Simulation summary

With DFT-PBEsol, we obtain for Pt8Ni (I4/mmm) a C13 of 240.1 GPa, a C33 of 359.5 GPa, a C44 of 102.4 GPa, a maximum site-projected spin moment of 0.811 μ_B, a polycrystalline Poisson's ratio ν (Hill average) of 0.365 and an isotropic aggregate VP of 4.368 km/s.
With DFT (r2SCAN), we obtain for CrIr(101) (P4/mmm) (4.3 Å thick film) (remark: doubtful: the cells may be in different spin or electronic states, so their differences needn't come from the stated change) a specific surface energy of 2.4 J/m2.
With r2SCAN+rVV10, we obtain for the Al_Co defect in Sc2CoGa (P4/mmm) (1 in every 8 substituted) a DOS near EF (about ±0.4 eV) of 0.418 states/eV per atom, a DOS spin polarization near EF of 20.29 %, a cell spin magnetic moment of 5.962 μ_B and a maximum site-projected spin moment of 1.562 μ_B.
Calculations on Ca6Si2SO (C2/m) with DFT (r2SCAN) yield a calculated electronic band gap of 0.9 eV.
With DFT-PBEsol, we obtain for ordered Cs0.2Rb0.8I (Immm) a V/N of 50 Å³/atom.
With r2SCAN+D3(BJ), we obtain for the Li_i^× defect in Cd2HfSnO6 (R3) (30-atom supercell, referenced to the pure elements) a defect formation energy of 0.7 eV.
Calculations on SrGeSe3 (C2/m) with DFT-PBEsol (remark: doubtful) yield a one-third of the trace of the high-frequency dielectric tensor of 8.114 and a zero-frequency electronic refractive index (directional average) of 2.848.
In experiments on GaAlO3 (alloy, R-3c), the band gap is 6.45 eV (film, XPS energy-loss onset). Calculations on the Vac_O^× defect (site 1 of 9) in GaAlO3 (Cm) (30-atom supercell) with HISS yield a calculated largest gap near EF of 4.636 eV and a calculated HOMO-LUMO energy gap ΔEHL of 4.636 eV.